Simulation summary

formula & space group & case & measured & functional & remark & result \\
\hline
Hf4SnC3 & P63/mmc & - & - & TPSS & - & electronic density of states near the Fermi level (within about 0.4 eV) 0.240 states/eV per atom \\
MoV2O8 & Cmm2, No. 35 & -0.75% uniaxial deformation along [100] & - & PBEsol+U & - & direction-averaged hole mass mh (harmonic mean) 1.964 m_0; elastic strain energy 0.553 meV atom⁻¹; uniaxial stress (+ tensile, − compressive) -1.789 GPa \\
TaPtSe4 & P-3m1 & P-3m1 order with 0% unlike pairs & - & rev-vdW-DF2 & - & calculated band-gap energy 0.00 eV \\
C14H14N4O6 & P-1, No. 2 & - & - & RS-DDH & - & calculated band-gap energy 5.00 eV \\
Zn4Hg4SeSTe6 & P1, No. 1 & biaxial ε∥ = +2.4%, (001) plane & - & PET-OMat-S (machine-learned potential) & - & elastic strain energy 7.245 meV atom⁻¹; direction-averaged in-plane stress σip (positive for tension) 1.566 GPa \\
C3H5NO2 & P-1, No. 2 & - & - & DD-RSH-CAM & - & calculated lowest direct bandgap 9.881 eV \\
chalcopyrite GaCuS2 & - & biaxial ε∥ = -2.4%, (110) plane & unstrained GaCuS2 (I-42d): a = 5.347 Å; unstrained GaCuS2 (chalcopyrite, I-42d): density 4.38 g/cm³ (298 K) & HSE & - & cell length a 5.346 Å; c-axis lattice parameter 10.28 Å; D_calc 4.466 g cm⁻³; average nearest-neighbor distance ⟨dNN⟩ 2.272 Å; minimum first-shell distance around S 2.266 Å; longest S bond length in the first coordination shell 2.309 Å \\
Ta5Ti2 & I4/mmm, No. 139 & - & - & PET-OMAD-S (machine-learned potential) & - & isotropic shear modulus μ (Hill approximation) 24.47 GPa; Young's modulus (Voigt–Reuss–Hill average) 69.61 GPa; C11 177.4 GPa; C12 135.7 GPa; C13 133.7 GPa; C33 180.7 GPa \\
MnO & R-3m, No. 166 & - & MnO (Fm-3m): band gap 3.6 eV & r²SCAN & - & calculated band-gap energy 1.71 eV \\
MnCo2Ge & Fm-3m & -2% biaxial strain in the (111) plane & - & HISS & doubtful & volume 13.3 A^3/atom \\
NiCrF6 & R-3, No. 148 & biaxial ε∥ = -2%, (0001) plane & - & r²SCAN+rVV10 & - & magnetization M 0.00 μ_B/atom \\
Al2Co4RuCr & R-3m, No. 166 & - & - & r²SCAN & - & magnetization M 1.00 μ_B/atom \\
Ga2AgNaS4 & I-42m, No. 121 & - & - & MACE-MPA-0 (machine-learned potential) & - & ΔEf -0.70 eV per atom \\
PtFe8Ni & Cmmm, No. 65 & - & - & GGA-PBEsol & - & volume 11.4 A^3/atom \\
L12 Co3Ti & Pm-3m, No. 221 & - & - & GGA-PBEsol & - & magnetization M 0.63 μ_B/atom \\
BiSr2I & R-3m, No. 166 & - & - & GGA-PBEsol & - & volume 39.4 A^3/atom \\
Bi3Ag7 & C2/m, No. 12 & - & - & DFT-LDA & - & electronic density of states near the Fermi level (within about 0.2 eV) 0.350 states/eV per atom \\
Mo6C5 & C2/m & - & - & GGA-PBEsol & - & Mo-site bond length averaged over the 5 nearest neighbours 2.140 Å \\
V6C3N & R3, No. 146 & - & - & MS0 & doubtful: it includes the strain energy of another functional's geometry & ΔEf -0.62 eV per atom \\
VTaHf5C3 & P3m1, No. 156 & at 3 GPa & - & r²SCAN & - & magnetization M 0.18 μ_B/atom \\
AlIn4PSb4 & R3m, No. 160 & - & - & PET-OMat-S (machine-learned potential) & - & incompressibility 41 GPa \\
Sr3Zn & P4/mmm & +3% biaxial strain in the (001) plane & - & r²SCAN & - & cell length a 4.122 Å; c-axis lattice parameter 10.17 Å; D_calc 3.154 g cm⁻³; average nearest-neighbor distance ⟨dNN⟩ 3.609 Å; minimum first-shell distance around Zn 3.438 Å; longest Zn bond length in the first coordination shell 3.438 Å \\
FePt3 & I4/mmm & - & FePt3 (Cu3Au type, Pm-3m): ordered moment 3.3 μB (for Fe, 0 K, saturation moment) & HSEsol & - & electronic density of states near the Fermi level (within about 0.2 eV) 0.583 states/eV per atom; degree of spin polarisation around EF -31.06 %; maximum spin magnetic moment on a single atom 3.698 μ_B \\
V2MgO2F8 & C2/m, No. 12 & - & - & DD-RSH-CAM & - & calculated lowest direct bandgap 9.428 eV \\